With r²SCAN+SOC, we obtain for the (110) surface of TaVW4 [P4/mmm] (8.9 Å film) (remark: doubtful: it includes the strain energy of another functional's geometry) a γ$_{surf}$ of 3.29 J m-2. Calculations on the (001) surface plane of GaVO$_4$ (gallium vanadate) [C2/m, #12] (6.2 Å slab) with PBEsol yield an ionization potential (IP) of 7.00 eV. With r²SCAN, we obtain for the (100) surface plane of La$_2$Ni$_3$Si$_2$ [C2/m, #12] (9.5 Å slab) a γ$_{surf}$ of 1.17 J m-2. Calculations on the (100) SmNi2Ge2 surface [I4/mmm, tetragonal] (d_slab = 4.1 Å) with PBEsol yield an average nearest-neighbor distance ⟨d$_{NN}$⟩ of 2.392 angstrom, a film thickness (nucleus to nucleus) of 2.540 angstrom and a closest atom–atom distance of 2.307 angstrom. Calculations on substitutional Cu on the Al site in fluorite-type platinum dialuminide [Fm$\bar{3}$m, #225] (substituted fraction x = 1/16) with r²SCAN yield a DOS near E$_F$ (about ±0.4 eV) of 0.383 states/eV per atom. Calculations on substitutional Cr on the Mg site in akimotoite (magnesium metasilicate) (substituted fraction x = 1/8) with PBEsol yield a net spin magnetisation per cell of 4 μ_B and a maximum spin magnetic moment on a single atom of 3.239 μ_B. With r²SCAN, we obtain for a neutral H interstitial defect in FrLiPo [P4/nmm, #129] (24-atom host supercell, chemical potentials taken from the elemental phases) a formation energy of 1.96 eV. Calculations on Sn substituting for Bi in IrBiSe [P213] (1 in 8) with r²SCAN (remark: doubtful) yield a substitution energy E$_{sub}$ of 0.08 eV. With HSE06, we obtain for substitutional Sb on the Bi site in cubic potassium bismuthide (substituted fraction x = 1/8) a theoretical largest gap near E$_F$ of 0.740 eV and a theoretical occupied-unoccupied gap of 0.740 eV. Calculations on substitutional Ga on the Zn site in RhPt$_3$Zn$_4$ [P4/mmm, #123] (substituted fraction x = 1/16) with r²SCAN (remark: doubtful: the cells may differ in a second way, such as a distortion that only some of them made, so their differences needn't come from the stated change) yield an a-axis length of 4.115 angstrom, a c of 6.583 angstrom, an average of the 8 shortest interatomic distances from the doping site of 2.613 angstrom and a ΔV$_{atom}$/V$_{atom}$ of 0.613 %. With HSE06, we obtain for the (100) surface plane of RhAl$_8$ [I4/mmm, #139] (16.8 Å slab) (remark: doubtful: it includes the strain energy of another functional's geometry) a γ$_{surf}$ of 1.06 J m-2. With AM05, we obtain for neutral Mg on the Ga site in Mg$_2$Co$_3$Ga [R$\bar{3}$m, #166] (24-atom host supercell, chemical potentials taken from the elemental phases) (remark: doubtful: it includes the strain energy of another functional's geometry) a formation energy of 1.48 eV. Calculations on the (101) surface of HfZr4Zn [P4/mmm] (12.2 Å film) with r²SCAN yield a γ$_{surf}$ of 1.85 J m-2. With HSE12s, we obtain for the (11-20) surface of LaNiCuGa [R3m] (10.5 Å film) a theoretical energy band gap of 0.00 eV. With r²SCAN+rVV10, we obtain for substitutional Ge on the Nb site in ScNbO$_4$ (scandium niobate) [Pnc2, #30] (substituted fraction x = 1/8) a theoretical largest gap near E$_F$ of 3.637 eV and a theoretical occupied-unoccupied gap of 0.000 eV. In the lab, undoped ScNbO4 (monoclinic wolframite-type, P2/c) shows a band gap of 4.8 eV (powder, UV-vis diffuse reflectance). Calculations on Cs$_2$MgCl$_4$ [I4/mmm, #139] with PBEsol yield an enthalpy of formation of -2.05 eV per atom.